Computed values

Compound	Space group	System	Functional	Remark	Ionization potential [eV]	observed
Bi2Sb2Se3Te3	-	S_Se defect (3-fold site) in a sheet, 1 out of 6	DFT-PBEsol	doubtful	5.4	-
MgHg4STe4	No. 119	(100) surface, 4.5 Å thin film	DFT-r2SCAN	-	5.4	-
CaAlSi	I41md	(100) surface, 4.2 Å film	DFT-HSE06	doubtful	3.2	-
MnGe4Se5	No. 79	(100) surface, 8.7 Å thin film	DFT (LDA)	-	4.3	-
Pb3Zn2S2Te3	No. 8	(010) surface, 6.1 Å thin film	DFT-HSE06	-	5.3	-
Ba2MgBi2	No. 36	(110) surface, 19.2 Å thin film	DFT-r2SCAN	-	2.9	-
YAgS2	No. 156	(11-20) surface, 8.0 Å thin film	HISS	-	6.1	-
Hf3TiSe8	-	sheet	DFT-HSE06	-	6.0	-
Ca2ZnO3	No. 71	(001) surface, 14.5 Å thin film	DFT-PBEsol	-	3.0	-
AcPtI	-	sheet	DFT-r2SCAN	-	5.0	-
δ-GaSe	P63mc	sheet, 2 layers	DFT (LDA)	-	5.5	GaSe (P-6m2): ionisation energy = 5.4 eV (ultraviolet photoemission in ultrahigh vacuum)
Ca5ZnO6	No. 12	(010) surface, 5.0 Å thin film	DFT-HSE06	-	3.6	-
YWN3	No. 15	(001) surface, 5.8 Å thin film	DFT-PBEsol	-	5.3	-
Mg3ZnO4	No. 129	(100) surface, 6.0 Å thin film	vdW-DF3-opt2	-	4.9	-
LaSeCl	No. 62	(100) surface, 15.0 Å thin film	TASK	-	6.0	-
La2Fe2O3S2	No. 139	(100) surface, 3.9 Å thin film	DFT-PBEsol	-	4.8	-
In4GaPAs4	No. 8	(010) surface, 8.4 Å thin film	DFT-HSE06	-	5.4	-
Pb5STe4	No. 12	(100) surface, 12.9 Å thin film	DFT (LDA)	-	5.2	-
RbKZn2P2	No. 164	(11-20) surface, 10.1 Å thin film	HSE12	-	4.3	-
MgHgTe2	No. 122	(110) surface, 11.4 Å thin film	DFT-r2SCAN	-	5.6	-
InGa3N2Sb2	No. 8	(010) surface, 3.8 Å thin film	DFT-PBEsol	-	5.1	-
Rb2GeClBr3	No. 71	(100) surface, 7.8 Å thin film	PBEsol+D3(BJ)	-	4.6	-
Li3NbO4	No. 31	(110) surface, 8.5 Å thin film	rev-vdW-DF2	-	6.6	-
Ge3C2	No. 44	(110) surface, 8.1 Å thin film	r2SCAN+SOC	-	4.8	-
CaO3	Aea2	(100) surface, 11.3 Å film	DFT-PBEsol	-	4.6	-
CuInS2	No. 33	(010) surface, 15.5 Å thin film	DFT-PBEsol	-	5.1	CuInS2 (I-42d): ionisation energy = 5.05 eV
SnSi2Ge3	Cmc21	(010) surface, 10.5 Å film, hydrogen-capped	DFT-PBEsol	-	3.8	-
La2RuAlO6	No. 148	(11-20) surface, 8.3 Å thin film	DFT-HSE06	-	5.2	-
MgHg4SeTe4	No. 44	(100) surface, 9.1 Å thin film	AM05	-	5.1	-
InGa5N6	C2	(100) surface, 4.9 Å film	TASK	-	5.6	-
CaSn2Te3	No. 71	(001) surface, 13.4 Å thin film	DFT (LDA)	-	4.9	-
Ga4Al2AsSb5	No. 5	(100) surface, 6.4 Å thin film	DFT-HSE06	-	5.2	-